formula & space group & case & theory & remark & result & experimental value \\
\hline
O vacancy near the interface of SiO2-on-Si(001) (structure model 2) & - & 5.0 Å into the amorphous SiO2 from interface 1, total charge 0, reaction: Si-Si + H2O → Si-OH + H-Si & DFT-HSE06 & one path at one site in one model; may include a change elsewhere in the stack; not checked against measurements & energy of the initial state relative to the neutral site alone and H2O in the gas -0.21 eV; energy of the transition state relative to the neutral site alone and H2O in the gas 1.12 eV; energy of the final state relative to the neutral site alone and H2O in the gas -1.90 eV & - \\
Rh substituted at the Ta position in non-crystalline Ta4N5 & - & averaged over sites & PBEsol on r2SCAN geometries & not checked against measurements; a learned potential made the glass; sites were chosen for an easy hop of the host's atom & barrier to hop into a neighbouring Ta vacancy 0.94 eV & - \\
(101) surface of α-cristobalite SiO2 with a single-silanol density of 4.9 nm⁻² & - & N atom (in C9H22N3, which has no bond to the surface; bonded to H and 2 C) of reacted N,N'-diisopropyl-N'',N''-dimethylguanidine (turned into C9H22N3 (with H from the slab, with no bond to the surface)), coverage = 0.61/nm2 & PBEsol ΔSCF on r2SCAN+rVV10 geometries & not checked against measurements; other products may be lower & core-level N 1s binding-energy shift (relative to N bonded to H and 2 C in gaseous Hguan) 1.22 eV & - \\
Si-terminated NbSi2(10-12) with one Nb atom 0.7 Å below the surface replaced by O & - & O moves off-site on relaxation & BEEF-vdW on rescaled rev-vdW-DF2 geometries & the same calculation in rev-vdW-DF2 missed its lab check on pure metals; a host atom moved far off its site; metastable, as the impurity lies lower away from the site & substitution energy (O taken from gaseous H2O minus H2, Nb returned to solid Nb) 1.91 eV; segregation energy (from the like site 4.1 Å deep, negative if this site is favored) -2.48 eV & - \\
zinc-blende GaAs & F-43m & I on As's site, charge +2, no free-carrier scattering, 1e20 defects/cm³ & HSE06 (partly with r2SCAN force constants) + T-matrix and Boltzmann transport & the same calculation in r2SCAN missed its lab check on dopants that give free carriers; the defect's scattering is probably a little low & mean phonon-defect scattering rate (0.5 THz) 0.048 ns⁻¹; mean phonon-defect scattering rate (1 THz) 1.1 ns⁻¹; mean phonon-defect scattering rate (1.5 THz) 14 ns⁻¹; mean phonon-defect scattering rate (2 THz) 70 ns⁻¹; mean phonon-defect scattering rate (3 THz) 46 ns⁻¹; mean phonon-defect scattering rate (4 THz) 65 ns⁻¹ & - \\
a-HfO2 slab with 6.7 surface OH per nm² & - & reaction O-H* + Hf(OtBu)4 → O-Hf(OtBu)3* + tBuOH (Hf(OtBu)4 = tetrakis(tert-butoxo)hafnium) at a full inhibitor layer of acetic acid (bound by AcOH + OH* → C2H3O2* + H2O; 6.7 per nm²), less one molecule per cell,, 1.19 nm² slab cell, gas phase at 10 Pa & transition-state theory on HSE06-D3(BJ)//r2SCAN+rVV10 & not checked against measurements; a higher saddle may lie on the way; a surface atom is drawn up, over an unknown barrier; an unconfirmed saddle; crowded by its periodic images; one patch of a glass that a learned potential made; with estimated vibrations & log10 of the net rate per site in s⁻¹, ignoring competing reactions (150 °C) -10.1; log10 of the net rate per site in s⁻¹, ignoring competing reactions (250 °C) -9.2; log10 of the net rate per site in s⁻¹, ignoring competing reactions (350 °C) -8.6 & - \\
interstitial C at the asymmetric 61.9° grain boundary (1 -5 5)/(-7 -1 1) (Σ17) in bcc Mo & - & site ranked 48 of 64 from the most stable by a learned potential, 0.71 solute atoms per nm² & RPBE & not checked against measurements & segregation energy from its most stable site in bulk Mo (negative if bound) -0.44 eV & - \\
Au adatom on a free-standing 1T-HfSe2 monolayer containing a single top-layer Se vacancy & - & as adsorbed, incident from above, supercell with 47 atoms in the sheet & r2SCAN+rVV10 & the spin state depends on the k-mesh & highest filled level relative to the vacuum (on the atom's side) -4.96 eV; lowest empty level relative to the vacuum (on the atom's side) -4.83 eV & - \\
OH-covered wurtzite CoO(0001) (5.7 bridging OH/nm²) as a model for the native oxide on Co & - & reaction [C4H9S]* + Ru(EtCp)2 → EtCp* + [C4H9S]Ru(EtCp) (Ru(EtCp)2 = bis(ethylcyclopentadienyl)ruthenium) at a full inhibitor layer of butanethiol (bound by BuSH + OH* → C4H9S* + H2O; 5.7 per nm²), 1.40 nm² slab cell, gas phase at 10 Pa & transition-state theory on rev-vdW-DF2//r2SCAN+rVV10 & not checked against measurements; a structure isn't fully relaxed; from a constrained structure, not a true saddle; the final products' energy is unknown; this method nearly closes the oxide's gap; with estimated vibrations & log10 of the net rate per site in s⁻¹, ignoring competing reactions (150 °C) -113.3; log10 of the net rate per site in s⁻¹, ignoring competing reactions (250 °C) -91.9; log10 of the net rate per site in s⁻¹, ignoring competing reactions (350 °C) -77.3 & - \\
BaSn & Cmcm & axes c < a < b & DFT-r2SCAN & - & lattice constant a 5.373 Å; lattice constant b 12.636 Å; lattice constant c 4.708 Å & a = 5.31, b = 12.485, c = 4.65 Å (diffraction, on the paper's own axes) \\
decomposition of adsorbed Al(N(CH3)2)Cl2 to surface-bound Al(N(CH3)2)Cl and one Cl adatom on the Al-terminated (110) surface of Al3Ti & - & - & optB88-vdW//rev-vdW-DF2 & the same calculation in rev-vdW-DF2 missed its lab check & activation barrier from the adsorbed reactant 0.26 eV; energy of the transition state relative to the gas-phase reactant -2.22 eV & - \\
gas-phase reaction CuCp(N2) → CuCp + N2 & - & - & CCSD(T)//PBE0-D3(BJ) & - & bond dissociation enthalpy at 298 K 120.2 kJ/mol & - \\
Si(100)-2×1:Cl, with a single Cl on every dimer atom & - & reaction Cl* + BuSH → SBu* + HCl (BuSH = butanethiol), 1.18 nm² slab cell, gas phase at 10 Pa & transition-state theory on r2SCAN+rVV10 & this method missed its lab check on sticking probabilities; the saddle covers only part of the step & log10 of the net rate per site in s⁻¹, ignoring competing reactions (150 °C) -7.0; log10 of the net rate per site in s⁻¹, ignoring competing reactions (250 °C) -6.0; log10 of the net rate per site in s⁻¹, ignoring competing reactions (350 °C) -5.2; log10 of the net rate per site in s⁻¹, ignoring competing reactions (450 °C) -4.7 & - \\
beta-trisilicon tetranitride & - & Rh interstitial defect (Rh_i), net spin moment: 2 μB for charge +1, 1 μB for charge 0 & DFT-HSE06 & such energies were too low in their lab check & vertical emission energy if radiative (electron capture at charge +1) 1.83 eV; vertical photoionization energy (electron release from charge 0) 3.48 eV; vertical emission energy if radiative (hole capture at charge 0) 2.29 eV; vertical photoionization energy (hole release from charge +1) 3.94 eV & - \\
O vacancy near the interface of HfO2/SiO2 on Si(110) & - & first SiO2/a-HfO2 interface (no. 2), 2.9 Å inside the HfO2, site coordination 4 Hf & DFT-HSE06 & one site in one model; one charge is only metastable; the glass itself may hold the carrier; a nearby site is lower; a lower state of another sort isn't counted; this method missed its lab check & transition level above valence band of Si (+1/0) 1.20 eV; transition level below conduction band of Si (+1/0) -0.07 eV; transition level above valence band of amorphous SiO2 (+1/0) 4.91 eV; transition level below conduction band of amorphous SiO2 (+1/0) 2.56 eV; transition level above valence band of amorphous HfO2 (+1/0) 3.96 eV; transition level below conduction band of amorphous HfO2 (+1/0) 1.59 eV & - \\
Ti substituting for Si at the coincidence interface of C54 TiSi2(001) with Si-terminated 3C-SiC(111) & - & one antisite atom per 0.59 nm², matched at 3:7 surface cells, rotated by 10.7°, SiC strained by 1.6% and 1%, with a the shortest axis and c the longest & DFT-r2SCAN & this method missed its lab check; an idealized interface, with no sites tried inside the SiC; includes a transfer of charge that parted faces wouldn't have & Rice-Wang change in the work of separation per antisite atom (negative if embrittling) (antisite atom on the SiC fracture surface) 1.56 eV; change in the work of separation per area (antisite atom on the SiC fracture surface) 0.42 J/m² & - \\
gas-phase reaction AlH2(OMe) → AlH2 + OMe & - & - & a collision-limit estimate on ωB97M(2)//PBE0-D3(BJ) & not checked against measurements & log10 of an upper bound on the high-pressure rate constant in s⁻¹ (200 °C) -35.6; log10 of an upper bound on the high-pressure rate constant in s⁻¹ (300 °C) -26.2; log10 of an upper bound on the high-pressure rate constant in s⁻¹ (400 °C) -19.7 & - \\
gas-phase dissociative ionization e⁻ + 4-ClC6H4NH2 → C6H4Cl (SMILES Clc1cc[c]cc1) + NH2⁺ + 2 e⁻ & - & parent molecule: 4-chloroaniline & B2GP-PLYP-D3(BJ)//ωB97X-D3(BJ) & this method's mean absolute error is over its lab check's limit & thermochemical threshold energy at 0 K 15.53 eV & - \\
4H-carborundum & - & Al–O complex (Al_Si–O_i), 4H host, defect with charge -1 and Cs point-group symmetry & RPBE at r2SCAN's lattice & - & bond length O-C (at the defect) 1.423 Å & - \\
Nb- and N-doped o-HfO2 (Pca2₁), Nb on 6.25% of cation sites and N on 3.12% of anion sites & - & zero external stress, single Hf30Nb2O62N2 SQS cell, concerted ferroelectric switching via tetragonal geometry & HSE06 on r2SCAN+rVV10 geometries & not checked against measurements; the tetragonal structure is distorted & switching barrier 67.6 meV per formula unit & - \\
the bcc Nb(110) / bcc W(110) junction & - & listed from the bottom up, strained by up to 2.1%, close-packed rows parallel & DFT-r2SCAN & an idealized interface & net Bader charge per area of the lower Nb 3.3 e/nm²; net Bader charge per area of the upper W -3.3 e/nm² & - \\
aluminium nitride & - & substitutional W on the Al site (WAl) & DD-RSH-CAM & - & zero phonon line (electron capture at charge +2) 3.69 eV; relaxation energy (electron capture at charge +2) 0.83 eV; mean phonon energy (electron capture at charge +2) 98 meV; lower bound on the Huang Rhys factor (electron capture at charge +2) 8.5; classical barrier to nonradiative capture (electron capture at charge +2) 2.47 eV; emission peak if radiative (electron capture at charge +2) 2.86 eV & - \\
orthorhombic HfO2(100) on amorphous SiO2 & - & mean line of the regular Si atoms inside the amorphous SiO2 in a stack & PBEsol on HSE06 geometries & one small model of the interface; the frozen core made Si's shifts 12% too large in test molecules & standard deviation over atoms of the initial-state Si 2p shift 0.18 eV & - \\
reaction AlH3(N(CH3)3)* → AlH3* + N(CH3)3* on Al/Ni-terminated NiAl(110) precovered with 3.7 (Cp) per nm² & - & surface cell area 1.64 nm² & optB88-vdW//rev-vdW-DF2 & the same calculation in rev-vdW-DF2 missed its lab check on clean surfaces' barriers; only an estimate, as no saddle converged; the clean surface's cell may differ in width; the clean surface's value is doubtful & energy of the transition state less that on the clean surface, both relative to the gas 0.61 eV & - \\
interstitial H in a non-crystalline In-Ga-Zn mixed oxide (In:Ga:Zn = 2:1:1 by moles of metal) & - & -1 charge state, H–In bond length 1.75 Å, shortest H···O distance 2.58 Å & DFT-r2SCAN & a learned potential made the glass; this method's wavenumbers just missed their lab check & highest harmonic wavenumber of H 1677 cm-1; Bader charge of H -0.40 e & - \\
F solute at the Σ5(310)[001] STGB in bcc W & - & A = 0.79 nm² per solute & DFT-r2SCAN & this method missed its lab check & segregation energy from a substitutional site in bulk W (negative if bound) (most stable site) -2.91 eV & - \\
CCN_ad → C2_ad + N_ad on PtSi (011) (Si-terminated, axes b < a < c) & - & - & optB88-vdW//rev-vdW-DF2 & not checked against measurements; the surface itself rearranges & reaction energy (each species adsorbed separately) 1.81 eV & - \\
P_Te in free-standing monolayer 2H-WTe2 & - & - & dielectric-dependent range-separated hybrid r2SCAN & such values missed their lab check & transition level above valence band (+1/0) 0.11 eV; transition level below conduction band (+1/0) 1.79 eV; transition level relative to the vacuum level (+1/0) -5.09 eV; transition level above valence band (0/-1) 0.75 eV; transition level below conduction band (0/-1) 1.16 eV; transition level relative to the vacuum level (0/-1) -4.46 eV & - \\
the gas-phase reaction Ta(SiCl3)Cl4 → TaCl4 + SiCl3 & - & - & a collision-limit estimate on ωB97M-V//PBE0-D3(BJ) & not checked against measurements & log10 of an upper bound on the high-pressure rate constant in s⁻¹ (200 °C) -0.7; log10 of an upper bound on the high-pressure rate constant in s⁻¹ (300 °C) 2.9; log10 of an upper bound on the high-pressure rate constant in s⁻¹ (400 °C) 5.3 & - \\
CaNi4B & P6/mmm & r2SCAN structure & LAK & - & mean Fermi velocity 3.16 ×10⁵ m/s & - \\
clean Si(001)-2×1 & - & reaction BH3(g) → BH2* + H* (dissociative adsorption) at the two atoms of one dimer (bare Ge and bare Ge), 2.36 nm² cell & rev-vdW-DF2//r2SCAN+rVV10 & r2SCAN+rVV10 missed its lab check on barriers & activation barrier (from the adsorbed state) 0.14 eV; transition-state energy (relative to the separated reactants) -1.12 eV; reverse barrier 0.17 eV & - \\
P42/nmc Hf0.5Zr0.5O2 containing 6.25 cation% Al, 6.25 cation% Ga and compensating vacancies on 3.12% of O sites & - & fully relaxed Hf14Zr14Al2Ga2O62 supercell, one special quasi-random structure & r2SCAN+rVV10 & the tetragonal cell is distorted, and is tetragonal only on average & mean Bader charge of Al 2.58 e; mean Bader charge of Hf 2.73 e; mean Bader charge of Zr 2.69 e; mean Bader charge of Ga 1.97 e; mean Bader charge of O -1.37 e & - \\